DFT results

| Formula | Symmetry | Case | Theory | Remark | Result | measured |
|---|---|---|---|---|---|---|
| TiMo<sub>3</sub>S<sub>6</sub>Te<sub>2</sub> | P3m1 | - | LAK | - | DOS near E<sub>F</sub> (about ±0.4 eV) 0.232 states/eV per atom | - |
| InGaS3 | R3m | - | r²SCAN0 | - | calculated energy gap 2.10 eV | InGaS3 (P61): band gap = 2.73 eV (imaging spectroscopic ellipsometry) |
| Co<sub>5</sub>Ga<sub>6</sub> | Immm | - | PET-OMat-S (machine-learned potential) | - | Voigt–Reuss–Hill shear modulus 70.83 GPa; polycrystalline Young's modulus (Hill) 183.6 GPa; Poisson's ratio (Hill) 0.296; isotropic aggregate V<sub>P</sub> 5.382 km/s; transverse wave speed c<sub>T</sub> in a polycrystalline solid 2.897 km/s; Debye temperature derived from elastic moduli 412.1 K | - |
| CaMg<sub>5</sub>Se<sub>6</sub> | C2/m | +1.6% biaxial strain in the (100) plane, other dimensions held | GLLB-SC | - | m<sub>h</sub>* (harmonic average over directions) 0.479 m₀ | - |
| tetragonal strontium tin oxide | I4/mcm | - | HSE | doubtful | m<sub>h</sub>* (harmonic average over directions) 1.783 m₀ | - |
| calcite-type iron(III) borate | - | +2% uniaxial strain along [0001] | r²SCAN+rVV10 | - | calculated direct band gap 1.635 eV | - |
| ordered Si<sub>0.5</sub>Sn<sub>0.5</sub> | P6<sub>3</sub>mc | - | r²SCAN | - | lattice constant a 4.237 Å; lattice parameter c 6.992 Å; crystal density 4.484 g/cm3; mean nearest-neighbor separation 2.600 Å; minimum distance from Si to its nearest neighbors 2.600 Å; longest Si bond length in the first coordination shell 2.615 Å | - |
| Cd<sub>2</sub>CrAl<sub>3</sub>O<sub>8</sub> | R-3m | +3.38% shear strain between [11-20] and [0001] | HSE | - | max. atomic spin moment m<sub>s</sub> 2.904 μ_B; strain-induced change in total energy 2.459 meV atom⁻¹; shear stress 2.171 GPa | - |
| Sr<sub>2</sub>ZrO<sub>2</sub>Se<sub>2</sub> | I4/mmm | - | r²SCAN | - | calculated energy gap 2.23 eV | - |
| MnFe<sub>3</sub>PdPt<sub>5</sub> | Pmm2 | - | MACE-MPA-0 (machine-learned potential) | not the ground state | volume per atom 14.6 Å³/atom | - |
| Na<sub>2</sub>SiS<sub>3</sub> | Cmc2<sub>1</sub> | - | GGA-PBEsol | - | ΔH<sub>f</sub> -1.01 eV atom⁻¹ | - |
| MnFe<sub>2</sub>Pb<sub>3</sub> | Cmmm | - | GGA-PBEsol | - | isotropic aggregate V<sub>P</sub> 3.532 km/s; transverse wave speed c<sub>T</sub> in a polycrystalline solid 2.003 km/s; Debye temperature derived from elastic moduli 247.7 K | - |
| Cd3BeS2Te2 | Pm | -1.5% biaxial strain in the (001) plane | HSE | - | longest Te bond length in the first coordination shell 2.848 Å; strain perpendicular to the (001) plane 1.091 % | - |
| Zr<sub>3</sub>Br<sub>2</sub>Cl<sub>4</sub> | P3m1 | - | r²SCAN+D3(BJ) | - | ΔH<sub>f</sub> -1.89 eV atom⁻¹ | - |
| TaW4TiN6 | P-6m2 | - | r²SCAN | - | ΔH<sub>f</sub> -0.68 eV atom⁻¹ | - |
| Cr<sub>3</sub>Co | Pm-3n | - | mBEEF | - | magnetic moment per atom 0.67 μ_B/atom | - |
| Cs<sub>2</sub>SiS<sub>3</sub> | C2/m | +3% uniaxial strain along [100] | HSE | - | volume per atom 34.9 Å³/atom | - |
| MnAuCoGe | F-43m | on the lattice of MnRhCoGe | r²SCAN-L | - | magnetic moment per atom 1.19 μ_B/atom | - |
| SnPb<sub>5</sub>SeTe<sub>5</sub> | Pm | - | PET-OMat-S (machine-learned potential) | - | wavenumber of the lowest-lying optical phonon at the Brillouin zone centre (negative if imaginary) 12.63 1/cm | - |
| Rb<sub>2</sub>PbHfSe<sub>4</sub> | P2/m | on the lattice of K2PbHfSe4 | r²SCAN | - | Voigt–Reuss–Hill shear modulus 26.78 GPa; polycrystalline Young's modulus (Hill) 67.98 GPa; Poisson's ratio (Hill) 0.269; isotropic aggregate V<sub>P</sub> 3.677 km/s; transverse wave speed c<sub>T</sub> in a polycrystalline solid 2.066 km/s | - |
| MgCo2AsP | Cm | - | r²SCAN | - | volume per atom 13.8 Å³/atom | - |
| Ga<sub>5</sub>N<sub>3</sub>O<sub>3</sub> | Pmm2 | - | r²SCAN | - | electron band mass 0.24 m₀ | - |
| Mn<sub>2</sub>Ni<sub>2</sub>Au | P4/mbm | on the lattice of Ti2Ni2Au | GGA-PBEsol | - | magnetic moment per atom 1.67 μ_B/atom | - |
| Ba<sub>2</sub>Bi<sub>2</sub>O<sub>7</sub> | C2/m | -2.4% biaxial strain in the (010) plane | GGA-PBEsol | doubtful | m<sub>h</sub>* (harmonic average over directions) 1.908 m₀ | - |
| C<sub>6</sub>ClI<sub>2</sub>N<sub>3</sub>O<sub>6</sub> | C2 | - | N12 | doubtful | m<sub>h</sub>* (harmonic average over directions) 3.136 m₀ | - |
| LiZnCdGaSe<sub>4</sub> | I-4 | +1.5% biaxial strain in the (110) plane | HSE | - | calculated energy gap 2.40 eV | - |
| ST12 germanium | - | - | DFT-LDA | - | calculated energy gap 0.31 eV | - |
| V<sub>4</sub>Co | Fmmm | at 12 GPa | r²SCAN | - | DOS near E<sub>F</sub> (about ±0.2 eV) 1.398 states/eV per atom; Voigt–Reuss–Hill shear modulus 40.01 GPa; polycrystalline Young's modulus (Hill) 114.0 GPa; Poisson's ratio (Hill) 0.425; isotropic aggregate V<sub>P</sub> 6.465 km/s; transverse wave speed c<sub>T</sub> in a polycrystalline solid 2.336 km/s | - |
| Na<sub>2</sub>Ba<sub>2</sub>UO<sub>2</sub>S<sub>4</sub> | P-1 | - | r²SCAN | - | lattice constant a 6.394 Å; lattice parameter b 6.743 Å; lattice parameter c 6.793 Å; crystal density 4.636 g/cm3; mean nearest-neighbor separation 2.429 Å; minimum distance from Na to its nearest neighbors 2.392 Å | - |
| 1T-tantalum disulphide | - | - | r²SCAN+D3(BJ) | - | DOS near E<sub>F</sub> (about ±0.2 eV) 0.509 states/eV per atom; avg. Fermi velocity v<sub>F</sub> 5.263 10⁵ m/s; relative energy E<sub>rel</sub> (reference: P-6m2 structure) 16.65 meV atom⁻¹ | - |
| 1T-PtS2 | P-3m1 | +4.5% shear strain between [11-20] and [0001] | HSE06+D3 | doubtful | m<sub>h</sub>* (harmonic average over directions) 0.618 m₀ | - |
| Ta<sub>2</sub>NbMo<sub>3</sub> | I4/mmm | -2.25% biaxial strain in the (001) plane | MACE-MPA-0 (machine-learned potential) | - | strain-induced change in total energy 29.55 meV atom⁻¹; average in-plane normal stress (+ tensile, − compressive) -12.72 GPa | - |